Simulation summary

Q: What does PBE0 give for Ca2K3F7 [I4/mmm]?
A: The computed smallest direct gap is 8.953 eV.

Task: estimate the HSE06 result for ordered Ge0.5Si0.5O2 [Cmmm].
Answer: computed smallest direct gap 5.317 eV

Q: What does LAK give for InTlNa2Br4 [P2/m] (+1.5% uniaxial strain along [100])?
A: The computed smallest direct gap is 3.134 eV.

Task: estimate the PBEsol result for MgCdZn3S5 [R3m] (+2% uniaxial strain along [1-100]).
Answer: computed smallest direct gap 1.569 eV

Q: What does HSE06 give for Sr3Ra3Te2O4 [P-1]?
A: The computed smallest direct gap is 2.536 eV.

Q: What does r2SCAN give for Al2CS [P-4m2]?
A: The computed smallest direct gap is 1.759 eV.

Task: estimate the MN12-SX result for CuSiAsS [R3m].
Answer: computed smallest direct gap 1.364 eV

Q: What does PBEsol+D3(BJ) give for AgCuGeS2Te [Cm] (+3% biaxial strain in the (010) plane) (remark: doubtful: the gap is so narrow that the bands may be crossed or inverted)?
A: The computed smallest direct gap is 0.028 eV.

Q: What does DD-r²SCANH give for wurtzite MgSe (+3.6% biaxial strain in the (11-20) plane, other dimensions held)?
A: The computed smallest direct gap is 4.096 eV.
Experimentally, unstrained MgSe (zinc blende, F-43m) has a band gap of 4.05 eV (300 K).

Task: estimate the r²SCANh result for BaB2C2 [I4/mcm].
Answer: computed smallest direct gap 0.838 eV

Task: estimate the LDA result for MgS [P42/mnm] (+1% biaxial strain in the (110) plane).
Answer: computed smallest direct gap 3.084 eV

Task: estimate the SCAN+rVV10 result for Bi2Se3 [R-3c].
Answer: computed smallest direct gap 0.980 eV
Experimentally, Bi2Se3 (rhombohedral alpha, R-3m) has a band gap of 0.35 eV.

Q: What does PBE0 give for CF5NS2 [P-1]?
A: The computed smallest direct gap is 5.320 eV.

Task: estimate the r²SCAN+D3(BJ) result for YIn2Sc2N5 [C2/m].
Answer: computed smallest direct gap 1.877 eV

Task: estimate the DD-RSH-CAM result for HfZnSiO5 [C2/c].
Answer: computed smallest direct gap 7.706 eV

Q: What does HSE06 give for akimotoite (MgSiO3) [R-3] (-1.5% uniaxial strain along [1-100])?
A: The computed smallest direct gap is 8.344 eV.
Experiment gives unstrained MgSiO3 (enstatite, Pbca) a band gap of 8.8 eV (300 K, normal-incidence specular reflectance).

Task: estimate the LAK result for BiInNa2Cl6 [R3].
Answer: computed smallest direct gap 3.499 eV

Q: What does HSE06 give for SnSi7 [Pmm2]?
A: The computed smallest direct gap is 0.958 eV.

Task: estimate the PBEsol result for Al2Ga3InP6 [P3m1].
Answer: computed smallest direct gap 1.011 eV

Q: What does B3PW91 give for Mg2GeO4 [Imma]?
A: The computed smallest direct gap is 5.195 eV.
Experimentally, Mg2GeO4 (spinel, Fd-3m) has an optical gap of 5.1 eV (film, spectroscopic ellipsometry).

Task: estimate the r2SCAN result for Ba4N2Se [Cmcm].
Answer: computed smallest direct gap 0.420 eV

Task: estimate the HISS result for CuHg2InSe4 [I-4].
Answer: computed smallest direct gap 0.733 eV

Task: estimate the optB88-vdW result for ordered Sn0.25Si0.75 [Imm2].
Answer: computed smallest direct gap 0.398 eV

Q: What does r2SCAN give for Sr2SeH2 [P-3m1]?
A: The computed smallest direct gap is 3.048 eV.